Calculated properties

Formula  Space group  System  Method  Remark  Result  lab value
As$_4$Hg$_2$SiSn  No. 82  (001) biaxial strain, ε = +2%  r2SCAN  -  lattice parameter along the a axis 6.145 Å; cell parameter along the c axis 11.29 Å; density 6.602 g/cm^3; average nearest-neighbor distance ⟨d$_{NN}$⟩ 2.490 Å; shortest Sn–X distance (X in the first shell) 2.639 Å; longest center-to-vertex distance in the Sn coordination polyhedron 2.639 Å  -
F$_3$NO$_4$Sn$_3$  No. 146  -  HSE06  doubtful: two programs disagree under PBEsol  lattice parameter along the a axis 11.59 Å; cell parameter along the c axis 5.345 Å  -
MgHf2Au3  P4/mmm  at 5 GPa  r2SCAN  -  lattice parameter along the a axis 3.121 Å; cell parameter along the c axis 11.05 Å; density 14.99 g/cm^3; average nearest-neighbor distance ⟨d$_{NN}$⟩ 2.854 Å; shortest Au–X distance (X in the first shell) 2.800 Å; longest center-to-vertex distance in the Au coordination polyhedron 3.121 Å  -
S$_6$SnTaZr  No. 156  under 1 GPa  r2SCAN+D3(BJ)  -  lattice parameter along the a axis 3.551 Å; cell parameter along the c axis 17.32 Å; density 5.120 g/cm^3; average nearest-neighbor distance ⟨d$_{NN}$⟩ 2.524 Å; shortest Ta–X distance (X in the first shell) 2.500 Å; longest center-to-vertex distance in the Ta coordination polyhedron 2.500 Å  -
BiSbSeTe2  P2/m  -  r2SCAN+D3(BJ)  -  lattice parameter along the a axis 7.372 Å; cell parameter along the b axis 4.246 Å; cell parameter along the c axis 10.51 Å; density 6.903 g/cm^3; average nearest-neighbor distance ⟨d$_{NN}$⟩ 2.999 Å; lattice parameter β (conventional cell) 103.6 °  -
MgO$_6$Sc$_2$Sn  No. 146  -  r2SCAN  -  lattice parameter along the a axis 5.294 Å; cell parameter along the c axis 14.20 Å; density 4.753 g/cm^3; average nearest-neighbor distance ⟨d$_{NN}$⟩ 2.048 Å; shortest O–X distance (X in the first shell) 2.037 Å; longest center-to-vertex distance in the O coordination polyhedron 2.213 Å  -
Br$_4$KPdRb  No. 47  under 1.5 GPa  HSE06  -  lattice parameter along the a axis 4.307 Å; cell parameter along the b axis 7.266 Å; cell parameter along the c axis 7.452 Å; density 3.921 g/cm^3; average nearest-neighbor distance ⟨d$_{NN}$⟩ 2.710 Å; shortest K–X distance (X in the first shell) 3.341 Å  -
MgCN2  R-3m  +1% biaxial strain in the (0001) plane  r2SCAN  -  lattice parameter along the a axis 3.297 Å; cell parameter along the c axis 14.08 Å; density 2.417 g/cm^3; average nearest-neighbor distance ⟨d$_{NN}$⟩ 1.471 Å; shortest C–X distance (X in the first shell) 1.224 Å; longest center-to-vertex distance in the C coordination polyhedron 1.224 Å  unstrained MgCN2 (R-3m): a = 3.273, c = 14.128 Å (powder X-ray diffraction)